DFT results

formula  space group  system  functional  computed Eg (direct) [eV]  observed
C7H5Br2NO2  P-1  under 4.5 GPa  HSE06+D3  3.667  -
Mg3Pb4S3Se4  R3m  -  r2SCAN  1.291  -
Ag2ZnAl2S5  Cm  -  GW (G₀W₀@r2SCAN)  2.510  -
BiNbO4  Cmc21  +2% [100] uniaxial strain  r2SCAN  3.062  unstrained BiNbO4 (P-1): band gap = 3.36 eV (powder, diffuse reflectance)